Computed values

According to PBEsol, MgSc2S4 in Fd-3m (started as I-42d) has an atomic volume of 21.1 Å³/atom. In experiments on it, the volume is 21.43 Å³/atom (diffraction).
At the rSCAN level, TiMo2N3 in P2/m (using the Zr2TiN3 cell parameters) shows an average DOS within approximately ±0.4 eV of the Fermi level of 0.739 states/eV per atom.
At the SCC-DFTB (tight binding) level, lonsdaleite (C) (-2% biaxial strain parallel to (0001)) (remark: without LO-TO splitting) shows a highest optical phonon frequency at Γ of 1552 cm^-1. As measured, unstrained C (diamond, Fd-3m) has a highest zone-centre phonon of 1332 cm⁻¹ (single crystal, Raman).
At the r2SCAN level, ordered PbSi0.5Ge1.5 in Cm shows an average DOS within approximately ±0.2 eV of the Fermi level of 0.083 states/eV per atom.
At the PBE level, TiNb3S8 in C2/m shows an atomic volume of 20.3 Å³/atom.
According to rev-vdW-DF2, GeBiSbTe4 in R3m ((0001) plane strained biaxially by -1.5%, remaining dimensions unchanged) has a calculated band gap of 0.21 eV. When unstrained GeBiSbTe4 (trigonal, R-3m) is measured, the band gap is 0.2 eV.
At the PBE+rVV10L level, AlLaLu2O6 in I4/m (remark: doubtful) shows a harmonic average of the effective mass of holes over crystal directions of 1.543 mₑ.
At the LDA level, PtNi in P-6m2 (+2.4% uniaxial strain parallel to [0001]) shows an average DOS within approximately ±0.2 eV of the Fermi level of 1.767 states/eV per atom, a mean Fermi velocity ⟨vF⟩ of 2.462 10⁵ m/s, a spin polarisation near the Fermi level of -72.65 %, a largest local spin magnetic moment μ_spin of 0.760 μB and a uniaxial stress (+ tensile, − compressive) of 6.474 GPa. As measured, unstrained Ni0.5Pt0.5 (alloy, Fm-3m) has an ordered moment of 0.28 μB (for Ni, magnetic diffuse neutron scattering).
According to PBEsol, Ta2NbWO8 in Imm2 (-0.8% biaxial strain in the (001) plane) has an average DOS within approximately ±0.4 eV of the Fermi level of 0.389 states/eV per atom, an E(ε) − E(0) of 1.688 meV/atom and an avg. in-plane stress (+ = tension) of -2.742 GPa.
According to PBEsol, NiLaC2 in Amm2 has a cell length a of 3.942 angstrom, a length of lattice vector b of 4.530 angstrom, a lattice constant c of 6.043 angstrom, a crystal density of 6.821 g/cm^3 and a mean nearest-neighbour (NN) spacing of 1.863 angstrom. Experimentally, it has a = 3.957, b = 4.561, c = 6.199 Å (orthorhombic CeNiC2 type, 300 K, neutron powder diffraction, on the paper's own axes).
According to GFN1-xTB (tight binding), ordered W0.5Mo0.5Se2 in P-3m1 (-1.5% [11-20] uniaxial strain, lateral dimensions fixed) has a calculated Eg (direct) of 1.304 eV. Experimentally, unstrained W0.5Mo0.5Se2 (alloy, P63/mmc) has a smallest direct gap of 1.6 eV (80 K, reflectance).
At the PBE+D3(BJ) level, ordered Mg0.25Zn0.75Sn0.5Si0.5N2 in C2 (-1.2% uniaxial strain parallel to [100]) shows a calculated band gap of 1.58 eV.
At the PET-OMat-S (machine-learned potential) level, AlLuSc2O6 in P-6m2 (+1.5% uniaxial strain parallel to [0001]) shows an atomic volume of 12.3 Å³/atom.
At the PBE+D3(BJ) level, SnC in P63/mmc shows an average DOS within approximately ±0.2 eV of the Fermi level of 0.018 states/eV per atom.
According to r2SCAN, HfMg4SiO8 in C2/m has an atomic volume of 10.6 Å³/atom.
According to PET-MAD-S 1.6 (machine-learned potential), HfZrW2Mo2 in Imm2 has a ΔHf of -0.14 eV per atom.